DFT results

InGaNSb in R3m, No. 160, biaxial ε∥ = +1.6%, (10-10) plane | GGA-PBE (remark: doubtful) | mean carrier speed at the Fermi energy 4.284 10⁵ m/s | elastic strain energy 2.752 meV/atom
Ta3Mg in Pm-3n | r²SCAN (remark: without LO-TO splitting) | ω_max(Γ) 322 cm⁻¹
In3GaS6 in R3 | PET-OMAD-S+D3(BJ) (machine-learned potential) | bulk modulus B 86 GPa
B6N5P in Cm, No. 8 | r²SCAN | electron band mass 0.44 m_e
KBiGe2O6 in I-42m, No. 121 | r²SCAN | crystal density 7.454 g/cm³ | mean nearest-neighbor separation 2.029 Å | length of lattice vector a 5.315 Å | lattice parameter c 7.718 Å | mean bond length between the Ge site and its 6 nearest neighbours 1.910 Å
Ge5SnN8 in I-4 | GGA-PBE (remark: doubtful) | mh* (harmonic average over directions) 1.612 m_e
GeBi2Sb2Te7 in P-3m1, No. 164, +3% strain along [11-20], no Poisson relaxation | LDA | elastic strain energy 7.400 meV/atom | axial stress under uniaxial loading (tensile positive) 2.451 GPa
magnesium scandium sulfide in Fd-3m, No. 227, initial symmetry I41/amd | HSE | calculated minimum direct band gap 2.622 eV; vs measured: band gap = 3.0 eV (powder, 300 K, optical)
β-germanium nitride, biaxial ε∥ = +1.5%, (0001) plane | GGA-PBEsol | volume per atom 12.7 Å3/atom
ZnGe2O3, sheet | HSE | ionization energy 5.42 eV
B2NP in Cm, +2.4% uniaxial strain along [001] | PBE+D3 | elastic strain energy 7.035 meV/atom | axial stress under uniaxial loading (tensile positive) 9.757 GPa
AlScInN3 in C2/c, C2 order with 71% unlike pairs | vdW-DF-C09 (remark: doubtful) | mh* (harmonic average over directions) 0.599 m_e
gallium aluminum phosphide (Ga7AlP8) in P-4m2, No. 115, biaxial ε∥ = +2.4%, (001) plane | PBEsol+D3(BJ) | calculated energy gap 1.08 eV
titanium niobium chromium nitride (Ti3Nb2Cr3N8) in Pm, No. 6, biaxial ε∥ = +2.4%, (010) plane | GGA-PBEsol | length of lattice vector a 5.342 Å | b lattice parameter 2.941 Å | lattice parameter c 9.917 Å | crystal density 6.476 g/cm³ | mean nearest-neighbor separation 2.076 Å | minimum distance from Ti to its nearest neighbors 2.071 Å
iron in I4/mmm, No. 139, uniaxial [100] strain of +1.6% | SevenNet-0 (machine-learned potential) (remark: doubtful) | elastic strain energy 0.433 meV/atom | axial stress under uniaxial loading (tensile positive) 0.674 GPa
CsI in Fm-3m, +3% biaxial strain in the (001) plane, other dimensions held | PET-MAD-S 1.6 (machine-learned potential) | elastic strain energy 6.837 meV/atom | average in-plane stress (tensile positive) 0.565 GPa